Compound; Space group; System; Theory; Remark; Result; measured
trigonal GeSi2; P3m1, #156; -; LDA; -; formation energy 0.03 eV/atom; -
CaAgAs; P-62m; +0.8% biaxial strain in the (0001) plane; PET-MAD-S 1.6 (machine-learned potential); -; "energy relative to the unstrained cell 1.042 meV/atom; mean in-plane stress, positive in tension 0.961 GPa"; -
tetragonal Mn3Co3GaGe (manganese cobalt gallium germanide); P4mm, #99; +1% axial strain in the [001] direction; GGA-PBEsol; -; mean transverse strain -0.419 %; -
monoclinic SbBN2; C2/m, #12; +1.2% (100) biaxial strain; rVV10; -; "lattice constant a 15.91 Å; lattice constant b 2.889 Å; lattice constant c 5.059 Å; density 4.657 g/cm³; mean distance to the nearest neighbour 1.634 Å; shortest distance from Sb to its first shell of neighbours 2.041 Å"; -
2H-CuGaO2; P63/mmc; -; MACE-MPA-0 (machine-learned potential); -; volume 11.5 Å³/atom; CuGaO2 (R-3m): volume = 11.32 Å³/atom (diffraction)
Ca3NiReSe7; I4mm; -; GGA-PBE; -; density of states within about 0.4 eV of the Fermi level 0.566 states/eV per atom; -
rhombohedral ordered Ge1.5Si1.5N4; R-3m, #166; -; GGA-PBEsol; -; mean electron effective mass 0.36 m_e; -
rhombohedral Au-Ag-Cu-In compound AuAg2CuIn; R3m, #160; -; GGA-PBEsol; -; volume 16.9 Å³/atom; -
Ag3YBr6; Fm-3m; -; MS2; doubtful: it includes the strain energy of another functional's geometry; formation energy -0.65 eV/atom; -
rhombohedral YCs3I3Br3; R3m, #160; external pressure of 1 GPa; PET-OMAD-S (machine-learned potential); -; volume 46.0 Å³/atom; -
YTiO2S; P4/mmm; on the lattice of PrTiO2S; GGA-PBE; -; "mean distance to the nearest neighbour 2.233 Å; mean distance from the Y site to its 12 nearest neighbours 3.014 Å"; -
tetragonal Fe-Co-Pt compound Fe6CoPt; P4/mmm, #123; -; SevenNet-l3i5 (machine-learned potential); -; bulk modulus 242 GPa; -
GeSb; Fm-3m; +2% biaxial strain in the (001) plane; GGA-PBE; -; "mean Fermi velocity 13.65 10⁵ m/s; energy relative to the unstrained cell 8.934 meV/atom; mean in-plane stress, positive in tension 2.821 GPa"; -
PbH4; Cmcm; -; GGA-PBEsol; -; formation energy 0.15 eV/atom; -
tetragonal Mo3P (molybdenum phosphide); I-42m, #121; +0.8% axial strain in the [100] direction; GGA-PBE; -; density of states within about 0.4 eV of the Fermi level 0.682 states/eV per atom; -
tetragonal KNaMg2As2 (potassium sodium magnesium arsenide); P4mm, #99; +1.5% (100) biaxial strain; GGA-PBE; -; mean electron effective mass 0.12 m_e; -